Calculated properties

Ti2NbAl in Cmcm by r2SCAN with the coupling to phonons -> Sommerfeld coefficient γ in r2SCAN, with any correction for spin-orbit coupling 9.23 mJ/(mol K²)
Hf2N4Sc3 in P-3m1, #164 by rev-vdW-DF2 -> volume 12.9 Å³ per atom
thortveitite-type scandium disilicate, temperature: 300 by Boltzmann equation in the hybrid HSE06 -> mean lattice thermal conductivity at 300 K by the Boltzmann equation in HSE06 10.49 W/(m K), lattice thermal conductivity in its worst direction at 300 K by the Boltzmann equation in HSE06 9.64 W/(m K), ratio of the best direction's lattice thermal conductivity to the worst's at 300 K by the Boltzmann equation in HSE06 1.21, mean width of the phonons, as a share of their frequency, at 300 K by the Boltzmann equation in HSE06 1.65 %, share of the lattice thermal conductivity that is tunnelling between modes at 300 K by the Boltzmann equation in HSE06 3.93 %; vs expt.: thermal conductivity = 9.3 W/(m K) (polycrystal, 295 K, steady-state thermoreflectance)
delafossite copper indium oxide by HSE -> electronic permittivity 4.34, lowest optical vibration at Γ 126 cm⁻¹, highest vibration at Γ, with the longitudinal shift 721 cm⁻¹
C3Cr2Dy2 in C2/m, #12 by r²SCAN -> volume 13.4 Å³ per atom
ordered Mg0.5Cd0.5Se in Pna21, #33 by r2SCAN+rVV10 -> magnetic moment 0.00 μB per atom
Ni3Sb4Zr3 in I-43d, #220 by r2SCAN+rVV10 -> formation energy -0.74 eV per atom
Mg2O8RaSb2 in R-3, #148 by DD-r2SCANH with spin-orbit coupling -> excess of the least direct gap over the band gap by DD-r2SCANH 0.00 eV
BaBrO2Sb in Cmcm, #63 by G₀W₀@r2SCAN -> complexity factor of the holes by G0W0 2.8, hole mass by G0W0, in the lightest direction 1.49 mₑ, hole mass by G0W0, in the heaviest direction 49.04 mₑ, assured complexity factor of the holes by G0W0 2.8, assured density-of-states mass of the holes by G0W0 5.58 mₑ
Ca2PrSi4 in Immm, #71 by r2SCAN, quasi-harmonic to first order -> mean linear thermal expansion at 300 K by r2SCAN 13.4 10⁻⁶/K, mean linear thermal expansion from 300 to 1000 K by r2SCAN 14.37 10⁻⁶/K, mean Grüneisen parameter at 300 K by r2SCAN 1.59, thermal pressure coefficient at 300 K by r2SCAN 2.70 MPa/K
Al2C3Ti5 in R-3m, #166 by r²SCAN -> resistivity at 300 K of a square wire 8 nm wide in r2SCAN, with any correction for spin-orbit coupling 20.6 μΩ cm, Drude lifetime of the electrons at 300 K in r2SCAN, with any correction for spin-orbit coupling 26.0 fs, phonon-limited resistivity at 77 K by Ziman's formula in r2SCAN, with any correction for spin-orbit coupling 0.96 μΩ cm, plasma energy in r2SCAN, with any correction for spin-orbit coupling 3.45 eV, rise of the phonon-limited resistivity with temperature at 300 K in r2SCAN, with any correction for spin-orbit coupling 0.452 % per K, ratio of the highest to the lowest resistivity by direction 6.99
B5Fe12Si in I422, #97 by r²SCAN -> shear modulus 126 GPa, Young's modulus 319 GPa